Simulation summary

1. FePt2Ni5 (space group #65), point defect Pt_Fe^{0}, periodic cell with 32 atoms: PBEsol density of electronic states g(E) within roughly 0.4 eV on either side of the Fermi level 1.304 states/eV per atom, electron spin polarization in an energy window around EF -38.89 %, net spin magnetization integrated over the cell 24 Bohr magnetons, maximum site-projected spin moment 2.921 Bohr magnetons
2. SrSnO3 (space group #74): PBEsol average volume per atom 13.3 A^3/atom; vs expt.: SrSnO3 (Pnma): volume = 13.13 Å³/atom (diffraction)